DFT results

RhCuAl4 (space group Cmmm), external pressure of 15 GPa
functional: DFT-r2SCAN
unit-cell edge length a: 5.341 Å
b: 8.149 Å
c-axis lattice parameter: 4.075 Å
ρ_calc: 5.138 g/cm³
mean nearest-neighbour distance: 2.431 Å
shortest center-to-vertex distance in the Al coordination polyhedron: 2.426 Å

Na6CS (space group Pmmm)
functional: WC
average DOS within approximately ±0.2 eV of the Fermi level: 0.301 states/eV per atom

CdHgTe2 (space group P3m1)
functional: DFT-HSE06
calculated lowest direct bandgap: 0.361 eV

Cs3ClBr2 (space group P-6m2)
functional: DFT-PBE
unit-cell edge length a: 4.998 Å
c-axis lattice parameter: 13.37 Å
ρ_calc: 3.409 g/cm³
mean nearest-neighbour distance: 3.629 Å

Nb4CrCN4 (space group R3m)
functional: DFT-HSE06
calculated band-gap energy: 0.00 eV

Cd2SeS (space group P-4m2), +1.5% biaxial strain in the (001) plane
functional: DFT-PBEsol
cell volume per atom: 26.7 Å³ per atom

CdGeSe2 (space group P-6m2)
functional: rVV10
heat of formation: -0.17 eV atom⁻¹

AlH3 (space group R-3c), -1% uniaxial strain along [0001]
functional: GW (G₀W₀@PBE)
calculated lowest direct bandgap: 4.492 eV
expt.: unstrained AlH3 (R-3c): optical gap = 3.72 eV (powder, UV-vis diffuse reflectance absorption edge)